L12 MnPt3 [Pm-3m]
functional: GGA-PBEsol
elastic stiffness coefficient c44: 135.2 GPa
largest on-site spin moment: 3.705 μB
VRH Poisson's ratio: 0.314
longitudinal wave velocity of the polycrystalline aggregate: 4.652 km s⁻¹
polycrystalline shear wave velocity: 2.421 km s⁻¹
θ_D from the mean sound velocity: 330.6 K
observed: ordered moment 3.6 μB (for Mn, 77 K, neutron diffraction with magnetization)